Calculated properties

[SevenNet-0 (machine-learned potential)] TiCo2PdSi4 in Pm: lowest optical phonon at the zone centre (negative if imaginary) = 71.10 cm⁻¹
[r2SCAN+rVV10] CuP2WSe6 in C2 (remark: doubtful: a missing or small moment may come from starting with too little spin, or none): formation energy = -0.07 eV per atom
[DFT (r2SCAN)] WMnFeGa in P4222, at 10 gigapascals: theoretical band gap = 0.00 eV
[DFT (LDA)] Sr4Ga6O12S in I-43m: mean electron effective mass = 0.39 electron masses
[DFT (PBEsol)] Ba2LiO2F in R-3m: elastic constant C13 = 36.45 GPa, elastic constant C33 = 64.09 GPa, elastic constant C44 = 10.23 GPa, Poisson's ratio (Hill average) = 0.370, longitudinal speed of sound in a polycrystal = 3.997 km/s, transverse speed of sound in a polycrystal = 1.815 km/s
[AM05] cubic double perovskite strontium aluminum niobate, +3% isotropic strain within the (001) plane (remark: doubtful): hole mass (harmonic mean over directions) = 1.195 m_e
[HSE06@PBE] yttrium tantalate (YTaO4) in P-4m2: theoretical band gap = 4.39 eV [lab value: YTaO4 (P2/c): optical gap 5.1 eV (at an unstated temperature, from absorption and luminescence, on a powder)]
[DFT (r2SCAN)] Mg4RhPd2Ag in R-3m: reflectance at 589 nm = 65.17 %, refractive index at 589 nm = 1.635, extinction coefficient at 589 nm = 3.439, extinction coefficient at 193 nm = 1.257
[r2SCAN+D3(BJ)] C22H24S4 in P-1: formation energy = -0.09 eV per atom
[PET-OMat-S (machine-learned potential)] BaMg2Ag3 in P4/mmm: bulk modulus = 43 GPa
[HSE06+D3] C2HgN2Se2 in C2/m: theoretical smallest direct gap = 3.132 eV, hole mass (harmonic mean over directions) = 1.124 m_e
[DFT (r2SCAN)] HgAg4As2 in R-3m: density of states within about 0.2 eV of the Fermi level = 0.321 states/eV per atom
[PET-OMAD-S (machine-learned potential)] ordered Cd0.6Hg0.4Te in Imm2: bulk modulus = 39 GPa
[DFT (PBEsol)] HfFe2Al in P4/mmm, P4/mmm site ordering, fraction of unlike pairs = 67%: density = 9.998 g/cm³, mean distance to the nearest neighbour = 2.577 Å
[evGW0@r2SCAN] CuAuAl2Te4 in I-4, at 2 GPa: theoretical band gap = 1.94 eV
[WC] ordered InAs0.25Sb0.75 in Fmm2 (remark: doubtful: it includes the strain energy of another functional's geometry): energy relative to the Pmm2 order = -1.768 meV/atom
[optB88-vdW] Ag5Li3 in P4/mmm, at 3 gigapascals: density of states within about 0.2 eV of the Fermi level = 0.337 states/eV per atom
[OFR2] BaS in P63/mmc, +2.25% shear strain between [0001] and [11-20]: energy relative to the unstrained cell = 1.324 meV/atom, shear stress = 0.602 GPa
[rSCAN] Pb4CdS3Se2 in I4/mmm: volume = 26.7 Å³ per atom
[CAM-B3LYP] CaAl2As2 in R-3m, +5.4% shear, axes [1-100] and [11-20]: theoretical smallest direct gap = 3.987 eV
[SevenNet-l3i5 (machine-learned potential)] CrV3 in P4/nmm: formation energy = -0.05 eV per atom
[DD-r2SCANH] C2H7N3O2 in P-1: theoretical smallest direct gap = 7.131 eV
[DFT (PBEsol)] ZrNiSi3 in Cmmm, at 3 GPa: theoretical band gap = 0.00 eV
[HISS] CaPdSi2Ge in I4mm: volume = 18.2 Å³ per atom